Compound	Symmetry	observed	Theory	Cell volume per atom [A^3/atom]
PaC2	#139	-	r²SCAN	13.3
SbSiTe3	#148	-	HSE06+D3	29.8
SrIrAs	#129	-	r2SCAN+rVV10	24.2
K3(O2)I	P4/mmm	-	r2SCAN+rVV10	26.7
V2MoC3	#187	-	r²SCAN	9.5
Be7C2N2	#115	-	r²SCAN	6.8
In3Te4	R-3m	-	rev-vdW-DF2	31.1
BiAsO	P21/m	-	r²SCAN	20.5
Ca2Al2GeO7	P-421m	-	r²SCAN	12.8
LiLuTi2O6	#26	-	r²SCAN	10.6
HgSc2Se4	#227	-	r²SCAN	25.8
Ca2NiCuH6	#225	-	r²SCAN	8.9
FePdP	#189	-	r²SCAN	13.8
CoSbTe	Pca21	-	r²SCAN	20.4
Ba3Pb3Ti5SnO18	#8	-	r²SCAN	13.0
ZnO2	#205	-	r2SCAN+rVV10	9.5
Ba3Au4Al4	#71	-	r²SCAN	25.9
SrZnSbH	#166	-	r²SCAN	23.6
Zr2Ge	I4/mcm	-	r²SCAN	20.0
NdClF2	#166	-	rev-vdW-DF2	17.9
CdFe2F6	#136	-	r2SCAN+U	13.2
Zr5Pb3	P63/mcm	volume = 23.04 Å³/atom (diffraction)	r²SCAN	23.6
2H-LiNbS2	-	volume = 15.49 Å³/atom (diffraction)	r2SCAN+rVV10	15.7
HgCdAsI	#33	-	r2SCAN+rVV10	33.7